| crystal | space group | case | method | volume [A^3/atom] | experiment |
|---|---|---|---|---|---|
| Cd3 S1 Se6 Zn4 | Cm, No. 8 | +1.5% axial strain in the [010] direction | PET-OMat-S (machine-learned potential) | 25.8 | - |
| Sr2RhCdN | P4/mmm | - | DFT (PBEsol) | 22.1 | - |
| Co5 Ta3 | Cmmm, No. 65 | -1.2% axial strain in the [010] direction | PET-OMat-S (machine-learned potential) | 13.2 | - |
| Ga2 In2 S1 Se3 | Pm, No. 6 | under biaxial strain of -3.6% in the (001) plane | HSE06+D3 | 25.3 | - |
| LaYbH2O4 | Pm | - | DFT (PBEsol) | 11.5 | - |
| F6 Ge1 Mn2 | P-31m, No. 162 | - | MACE-MPA-0 (machine-learned potential) | 14.9 | - |
| Cu2GeSe2Te | Imm2 | - | DFT (PBEsol) | 22.7 | - |
| Ag5 Au1 | C2/m, No. 12 | under an applied pressure of 16 GPa | PET-OMat-S (machine-learned potential) | 15.8 | - |
| C6H12S2 | P-1, No. 2 | - | HSE06+D3 | 10.2 | - |
| Na6 O7 Si2 | P2/c, No. 13 | under biaxial strain of +2% in the (001) plane | DFT (PBEsol) | 13.3 | - |
| Pb1 Sn2 Te4 Zn1 | P4mm, No. 99 | - | PET-MAD-S 1.6 (machine-learned potential) | 31.3 | - |
| C9H6FeO8 | P-1, No. 2 | under an applied pressure of 0.5 GPa | HSE06+D3(BJ) | 11.3 | C9H6FeO8 (P-1) at ambient pressure: volume 11.81 Å³/atom (100 K, diffraction) |